Simulation summary

crystal  symmetry  case  method  remark  result  expt.
Sb2SeTe2  R3m  neutral Sb-on-Te antisite (3-fold site), 35-atom cell  PBE+D3(BJ)  -  mean outward shift of the defect site's first shell of neighbours -0.144 Å; largest shift of a host atom 0.170 Å  -
(100) AuBiTe₄ surface  P2/m  thickness t = 11.7 Å  PET-MAD-S 1.6 (machine-learned potential)  -  surface energy 0.19 J/m2  -
MoSeTe  P-3m1  two-dimensional crystal, 3-layer-thick film  rev-vdW-DF2  -  mean electron effective mass 0.60 m_e  -
Y4Pt4SnGe3  P-43m  -  LDA  doubtful: it includes the strain energy of another functional's geometry  formation energy -0.96 eV/atom  -
In₂Al₂GaAs₄Sb  Cm  -  PET-OMAD-S (machine-learned potential)  -  shear modulus (Hill average) 28.66 GPa; Young's modulus (Hill average) 73.59 GPa; highest zone-centre vibration of the computed cell 341.1 cm⁻¹; energy of mixing from In2Ga3As4Sb and In2Al3As4Sb in the Cm structure 7.198 meV/atom; Poisson's ratio (Hill average) 0.284; Vickers hardness (empirical estimate) 4.328 GPa  -
(010) Cd₃SSeTe surface  Imm2  thickness t = 4.4 Å  PET-MAD-S 1.6 (machine-learned potential)  -  surface energy 0.29 J/m2  -
MnP-type tungsten phosphide  Pnma  -  MACE-MPA-0 (machine-learned potential)  -  volume 14.6 Å³/atom  volume 14.39 Å³/atom (diffraction)
(100) tetragonal zirconium trialuminide surface  -  thickness t = 4.0 Å  r2SCAN  -  work function 4.00 eV  ZrAl3 (phase not stated): work function 3.31 eV (1400 K, approximate)
Ga3AsSb2  P3m1  (11-20) surface, 4.2 Å film  PBEsol  -  mean distance to the nearest neighbour 2.515 Å; distance between the film's outermost nuclei 2.865 Å; shortest distance between two atoms 2.419 Å  -
In₃Al₂GaN₆  Cm  -  PET-MAD-S 1.6+D3(BJ) (machine-learned potential)  -  volume 12.9 Å³/atom  -
MoGeSi  I4mm  neutral Vac_Mo, periodic cell with 27 atoms  PBEsol  -  density of states within about 0.4 eV of the Fermi level 0.183 states/eV per atom  -
BaHfZn2  P4/mmm  Zr substituting for Hf, 1 in 8  PBEsol  -  density of states within about 0.4 eV of the Fermi level 0.639 states/eV per atom  -
vanadium diselenide  P-3m1  two-dimensional crystal, 1 monolayer  r2SCAN  not the ground state  density of states within about 0.2 eV of the Fermi level 0.446 states/eV per atom; spin polarisation near the Fermi level 38.12 %; largest spin moment on one atom 1.168 μB  -
spinel magnesium indium oxide  -  -  PBEsol+D3(BJ)  -  volume 12.6 Å³/atom  -
Fe2Ni  -  (10-10) film, about 10 Å thick ({211} on the underlying cubic axes), with Ru for the outermost Fe  AM05  -  work function 4.62 eV  -
MgZnO₂  R-3m  F_O, -1.5% (0001) biaxial strain ({111} of the parent cubic lattice), 1 out of 26 replaced  PBE  -  computed widest gap near the Fermi level 2.527 eV; computed gap between filled and empty levels 0.000 eV  MgZnO2 (alloy, P63mc): band gap 4.5 eV (film)